DFT results

When Ca6Te2O13 in P1, #1 is calculated with r2SCAN meta-GGA, the D_calc is 4.02 g cm⁻³, the E_compound − E_competing phases is 59 meV/atom and the E_coh is 5.01 eV/atom.
We ran r2SCAN meta-GGA on NbGaAlGe in I-4m2 and found that its bulk modulus B is 134 GPa.
When the Pt3GaGe5 (10-12) surface in P3m1, #156 is calculated with r2SCAN meta-GGA, the specific surface energy is 0.81 J m⁻².
When Lu2YN3 in P-3m1, #164 is calculated with r2SCAN meta-GGA, the bulk modulus B is 180 GPa.
When Lu6Nb3C8 in P1, #1 is calculated with r2SCAN meta-GGA, the largest local moment is 0.02 Bohr magnetons, the magnetisation μ0M is 0.04 T and the modulus of the electron spin polarization P(EF) is 54 %.
When CsRh3O6 in P4_1, #76 is calculated with r2SCAN meta-GGA, the modulus of elasticity in shear is 31 GPa and the tensile modulus is 86 GPa.
When Be2SbI in I-42d, #122 is calculated with HSE06 hybrid DFT, the theoretical minimum direct band gap is 2.52 eV.
When GeAsS3Cl in C2/m, #12 is calculated with HSE06+D3, the theoretical minimum direct band gap is 3.09 eV, the theoretical E_gap with SO coupling is 2.90 eV, the D_calc is 2.95 g cm⁻³ and the E_compound − E_competing phases is 43 meV/atom.
We ran r2SCAN meta-GGA on the (10-1) surface of CaGa4 in C2/m and found that its workfunction is 3.95 eV.
We ran r2SCAN meta-GGA on PtCu2 in P2/m, #10 and found that its theoretical bandgap is 0.00 eV.
When TlCu2VO5 in P4mm, #99 is calculated with r²SCAN+U+rVV10, the net magnetization is 0.00 μ_B/atom.
When KAg23YNi7F48 in P-1, #2 is calculated with r²SCAN+U (remark: the magnetic order is undecided), the energy by which FM order is favored over the best competing order is -44 meV per magnetic atom.
We ran r2SCAN meta-GGA on D023 MnPd3 in I4/mmm, #139 and found that its D_calc is 10.44 g cm⁻³, its E_compound − E_competing phases is -4 meV/atom, its E_coh is 4.24 eV/atom and its total density of states (TDOS) at EF is 0.77 per eV per atom.
We ran r²SCAN+rVV10 on the LiCa2I2Cl2F (001) surface in P-1, #2 and found that its ionisation energy is 6.93 eV.
We ran r²SCAN+rVV10 on Pb2Bi2O4Te in I4/mmm, #139 and found that its D_calc is 9.50 g cm⁻³, its E_compound − E_competing phases is 9 meV/atom and its E_coh is 3.93 eV/atom.
We ran r2SCAN meta-GGA on the Zr8Ru2N5 (001) surface in P4/nmm, #129 and found that its workfunction is 1.89 eV.
When cubic perovskite SrCoO3 in Pm-3m, #221 is calculated with r2SCAN meta-GGA, the D_calc is 5.92 g cm⁻³, the E_compound − E_competing phases is 94 meV/atom, the E_coh is 4.95 eV/atom and the total density of states (TDOS) at EF is 0.54 per eV per atom. Measurements on SrCoO3 (Pm-3m) find a density of 5.605 g/cm³ (perovskite, from unit-cell volume).
We ran r²SCAN+rVV10 on the NbAs (110) surface in I4_1md, #109 and found that its specific surface energy is 2.26 J m⁻².
We ran r²SCAN+U+rVV10 on Cu(NO3)2 in R-3, #148 and found that its V/N is 13.1 Å³ per atom. In experiments on Cu(NO3)2 (Pmn21), the volume is 12.92 Å³/atom (diffraction).
When BaIrGe3 in Cmmm is calculated with r2SCAN meta-GGA, the V/N is 22.8 Å³ per atom.
When Ti30N31 in P3m1, #156 is calculated with r2SCAN meta-GGA, the theoretical bandgap is 0.00 eV.
When Ir2ZnB2 in Cmmm is calculated with a learned potential, on a structure that the potential relaxed and DFT didn't, the MLIP-relaxed volume (no DFT relaxation) is 11.00 Å³ per atom, the MLIP formation energy (MLIP-relaxed structure, no DFT relaxation) is 0.008 eV/atom and the machine-learned force field energy above the hull of competing phases (MLFF-optimised geometry, not optimised by DFT) is 320 meV/atom. When Ir2ZnB2 (I4/mmm) is measured, the volume is 11.08 Å³/atom (diffraction).
When LaNi5 in P6/mmm, #191 is calculated with DFT-LDA, the bulk modulus B is 167 GPa. Experimentally, LaNi5 (P6/mmm) has a bulk modulus of 127 GPa (hexagonal).
We ran r2SCAN meta-GGA on MoO3 in R3c, #161 and found that its bulk modulus B is 34 GPa.
We ran r2SCAN meta-GGA on RhPdGa in Pnma and found that its D_calc is 10.93 g cm⁻³, its E_compound − E_competing phases is 12 meV/atom, its E_coh is 4.68 eV/atom and its total density of states (TDOS) at EF is 0.54 per eV per atom.
We ran r2SCAN meta-GGA on Th3Te in Pbcm, #57 (nonmagnetic calculation) and found that its theoretical bandgap is 0.00 eV.
We ran HSE06 hybrid DFT on Li2CaAl2O2N2 in P4_2/m, #84 and found that its theoretical minimum direct band gap is 5.17 eV, its D_calc is 2.93 g cm⁻³ and its E_compound − E_competing phases is 38 meV/atom.
When Ti3Ge2N2 in P6_3/mmc, #194 is calculated with r2SCAN meta-GGA, the bulk modulus B is 180 GPa.
When Cd4SiS4Cl4 in F-43m, #216 is calculated with HSE06 hybrid DFT, the theoretical minimum direct band gap is 2.09 eV and the theoretical E_gap with SO coupling is 2.07 eV.
We ran r2SCAN meta-GGA on Ba4Cu5Ag in R3m and found that its net magnetization is 0.00 μ_B/atom.
We ran DFT (PBEsol) on Re4CN in P-6m2, #187 and found that its theoretical bandgap is 0.00 eV.
We ran r²SCAN+rVV10 on Ge2Nb5S10 in Cmcm, #63 and found that its weighted surface energy of the Wulff shape is 0.53 J m⁻², its area fraction of the dominant facet family in the Wulff shape is 67 %, its flatness of the crystal's equilibrium form is 4.55, its elongation of the equilibrium morphology is 1.09, its sphericity of the Wulff shape is 0.64 and its nanoparticle formation energy (size 5 nm) is -0.990 eV/atom.